Calculated properties

Calculations on CuAgHgSnSe₂Te₂ (C2) with r2SCAN yield a volume of 29 Å³ per atom.
Calculations on Rb2KInIBr3 (Pm) with HSE06 yield a volume of 42 Å³ per atom.
With PBEsol, we obtain for CuAl₃P₂Se₂ (P4̄m2) (biaxially strained by -1% in the (001) plane) a volume of 21 Å³ per atom.
With r2SCAN, we obtain for AuSiAs (R3m) (-1.5% uniaxial strain along [11-20]) a volume of 22 Å³ per atom.
Calculations on InGeS3 (P-31m) with r²SCAN+D3(BJ) yield a volume of 23 Å³ per atom.
Calculations on Rb₂Te (P4/nmm) with PBEsol+D3 yield a volume of 45 Å³ per atom.
Calculations on Ba2Rh2Zn (R-3m) (-0.8% biaxial strain in the (0001) plane) with PET-OMat-S (machine-learned potential) yield a volume of 34 Å³ per atom.
With MS1, we obtain for LaYTl₂S₄ (P2/m) (biaxially strained by +1.6% in the (001) plane) a volume of 29 Å³ per atom.
Calculations on Hg₅S₂Se₃ (R3m) with Stillinger-Weber (force field) yield a volume of 27 Å³ per atom.
With HSE06, we obtain for KLaZr₂O₆ (Imm2) a volume of 14 Å³ per atom.
With SevenNet-0 (machine-learned potential), we obtain for InSn (P4/mmm) (+2% uniaxial strain along [100]) a volume of 28 Å³ per atom.
With rev-vdW-DF2, we obtain for Rb₃TlCl₄ (I4/mmm) (biaxially strained by -1.5% in the (100) plane) a volume of 34 Å³ per atom.
With LDA, we obtain for SrCd₅ (P6/mmm) a volume of 23 Å³ per atom.
Calculations on Al2NP (Pmm2) with optB86b-vdW yield a volume of 15 Å³ per atom.
Calculations on BaAg₂Sn₂ (I4/mmm) (biaxially strained by -1.5% in the (100) plane) with optB88-vdW yield a volume of 28 Å³ per atom. Measurements on unstrained BaAg2Sn2 (I4/mmm) find a volume of 26.26 Å³/atom (diffraction).
With LDA, we obtain for rock-salt GaN (biaxially strained by -3% in the (111) plane) a volume of 9 Å³ per atom. In experiments on unstrained GaN (P63mc), the volume is 11.52 Å³/atom (diffraction).
With HSE06+D3(BJ), we obtain for As (P3̄m1) a volume of 22 Å³ per atom. In experiments on As (R-3m), the volume is 21.52 Å³/atom (299 K, diffraction).
Calculations on Si₂CGe (P3m1) (biaxially strained by +0.8% in the (0001) plane) with GFN1-xTB (tight binding) yield a volume of 17 Å³ per atom.
With r2SCAN, we obtain for 33R-SiC (R3m) a volume of 10 Å³ per atom. Experiment gives SiC (P3m1) a volume of 10.34 Å³/atom (diffraction).
With PBEsol, we obtain for MgZnO2 (P4/nmm) (at 4.5 GPa) a volume of 9 Å³ per atom.
Calculations on ScS (P63/mmc) with MS-B86bl yield a volume of 18 Å³ per atom. When ScS (Fm-3m) is measured, the volume is 17.23 Å³/atom (diffraction).
With PBEsol, we obtain for Li₂HgSiSe₄ (I4̄2m) a volume of 24 Å³ per atom.
With r²SCAN+rVV10, we obtain for PbIn₄P₄Se (R3m) a volume of 28 Å³ per atom.
With HSE06, we obtain for YTa₂Ru₃ (P4/mmm) a volume of 17 Å³ per atom.